DFT results

Formula; Space group; experiment; Theory; Result
SiO2; Cm; SiO2 (P42/mnm): optical gap 8.75 eV (single crystal, 290 K, optical absorption threshold); r²SCAN; calculated minimum direct energy gap 6.39 eV
LaYNi2Ge2; P-3m1, no. 164; -; r²SCAN; "R(450 nm) 39 %; R(550 nm) 42 %; R(633 nm) 62 %; R(650 nm) 63 %"
CsEu(CO3)2; C2/c, no. 15; -; r²SCAN; magnetization M 0.60 μ_B/atom
VW; Pm-3m, no. 221; -; r²SCAN; "plasma frequency 7.79 eV; Fermi-surface rms average of vF 6.07 ×10⁵ m/s; product of resistivity and mean free path 5.76 ×10⁻¹⁶ Ω m²"